1. TlMn3O6 [C2/m]: r2SCAN+rVV10 modulus of rigidity (G) 24 GPa, E 64 GPa
2. EuSeO3 [P-1]: DFT (r2SCAN) density 5.28 g/cm^3, cohesion energy 4.61 eV atom⁻¹
3. U2ReB6 [Pbam]: DFT (r2SCAN) total magnetic moment per atom 0.00 Bohr magnetons per atom
4. BaAgCu2O4 [Cmmm]: r2SCAN+rVV10 density 5.98 g/cm^3, cohesion energy 4.31 eV atom⁻¹, total DOS at the Fermi energy 0.119 per eV per atom
5. IrTe<sub>6</sub>Br<sub>3</sub> [R-3c]: r2SCAN+rVV10 cell volume per atom 31.0 Å3/atom
6. PrKTe<sub>2</sub> [R-3m]: DFT-PBE cell volume per atom 38.7 Å3/atom [experiment: volume = 37.21 Å³/atom (diffraction)]
7. rhombohedral Rb2KCu3P2 [R-3m]: DFT (r2SCAN) formation energy from the elements -0.37 eV atom⁻¹
8. TiFeSbO<sub>6</sub> [R3]: r2SCAN+U maximum local magnetic moment 3.93 μ_B, spontaneous magnetization 0.00 T, E(lowest non-FM order) − E(FM) -3 meV per magnetic atom
9. InBiSe<sub>3</sub> [Cmc2<sub>1</sub>]: a Pourbaix diagram (r2SCAN+rVV10, with tabulated energies of ions and oxides) maximum fraction of atoms other than O and H dissolved or released as gas at pH 7 between −0.7 and 0.7 V 60 %, PBR based on oxygen-containing solid products at the largest decomposition driving force (pH 7, −0.7 to 0.7 V) 0.8, highest energy above the Pourbaix hull at pH 7 for potentials from −0.7 to 0.7 V 0.67 eV atom⁻¹
10. LiGe2N3 [Cmc21]: DFT-PBE cell volume per atom 11.4 Å3/atom
11. Fe<sub>3</sub>AgO<sub>6</sub> [P-31m]: r2SCAN+U calculated E<sub>gap</sub> 0.00 eV
12. rock salt zirconium monosulfide: r2SCAN+rVV10 formation energy from the elements -1.61 eV atom⁻¹